{"formula": "Heusler NbCo2Al", "sg": "Fm-3m", "case": "at 8 GPa", "xc": "r2SCAN", "magnetization M [μB/atom]": 0.50, "lab value": "NbCo2Al (Fm-3m) at ambient pressure: saturation moment per atom = 0.338 μB (at 4.2 or 5 K)"}
{"formula": "ordered W0.5Mo0.5S2", "sg": "P-6m2, No. 187", "xc": "LDA", "volume per atom [Å3/atom]": 17.0}
{"formula": "CdZrN2", "sg": "P3m1", "xc": "PET-MAD-S 1.6 (machine-learned potential)", "GH [GPa]": 48.28, "polycrystalline Young's modulus (Hill) [GPa]": 132.1, "elastic modulus C11 [GPa]": 306.3, "elastic modulus C12 [GPa]": 105.1, "elastic modulus C13 [GPa]": 90.98, "elastic modulus C33 [GPa]": 310.9}
{"formula": "C2H7N3O2", "sg": "P-1, No. 2", "xc": "LDA", "orientationally averaged effective hole mass (harmonic average) [mₑ]": 3.593}
{"formula": "Ga4B3As7", "sg": "R3m", "case": "-1% biaxial strain in the (0001) plane", "xc": "PBEsol", "remark": "doubtful: the gap is so narrow that the bands may be inverted", "electron band mass [mₑ]": 0.27}
{"formula": "SrIrRhO6", "sg": "P-31m, No. 162", "xc": "PBEsol", "cell parameter a [angstrom]": 5.249, "cell length c [angstrom]": 10.30, "mass density [g/cm³]": 6.471, "mean nearest-neighbour distance [angstrom]": 2.006}
{"formula": "Cs2YScS4", "sg": "P-3m1, No. 164", "xc": "LDA", "remark": "doubtful: it includes the strain energy of another functional's geometry", "formation energy per atom [eV/atom]": -1.94}
{"formula": "GeI2 (germanium(II) iodide)", "sg": "P6_3mc, No. 186", "xc": "rev-vdW-DF2", "bulk modulus [GPa]": 17}
{"formula": "AgScInAl", "sg": "Pmmm, No. 47", "case": "-1.5% strain applied along the [010] axis", "xc": "LDA", "electronic density of states near the Fermi level (within about 0.2 eV) [states/eV per atom]": 0.542, "Fermi-surface average of vF [10⁵ m/s]": 6.037}
{"formula": "Mg5Ag6Cd", "sg": "Immm, No. 71", "xc": "PET-MAD-S 1.6 (machine-learned potential)", "remark": "without LO-TO splitting", "highest Γ-point phonon frequency [1/cm]": 246}
{"formula": "ZrNbSi2Bi2", "sg": "P4mm, No. 99", "xc": "PBEsol", "electronic density of states near the Fermi level (within about 0.2 eV) [states/eV per atom]": 0.300, "GH [GPa]": 82.14, "polycrystalline Young's modulus (Hill) [GPa]": 199.0, "elastic modulus C11 [GPa]": 196.0, "elastic modulus C12 [GPa]": 81.30, "elastic modulus C13 [GPa]": 74.64}
{"formula": "PbTi2SiO6", "sg": "Fm-3m", "case": "at 8 GPa", "xc": "HSE06", "calculated smallest direct gap [eV]": 2.599}
{"formula": "C4H5BrClN3", "sg": "P-1, No. 2", "xc": "HSE06+D3(BJ)", "volume per atom [Å3/atom]": 12.0, "lab value": "volume = 11.97 Å³/atom (158 K, diffraction)"}
{"formula": "RuAuP", "sg": "F-43m, No. 216", "xc": "SCAN", "electronic density of states near the Fermi level (within about 0.2 eV) [states/eV per atom]": 0.534, "Fermi-surface average of vF [10⁵ m/s]": 4.582}
{"formula": "TaNb2WS8", "sg": "Imm2, No. 44", "xc": "rev-vdW-DF2", "formation energy per atom [eV/atom]": -1.14}
{"formula": "ordered Sc2S0.5Se2.5", "sg": "C2/m, No. 12", "case": "+2.4% strain applied along the [100] axis", "xc": "N12", "electronic density of states near the Fermi level (within about 0.2 eV) [states/eV per atom]": 0.143}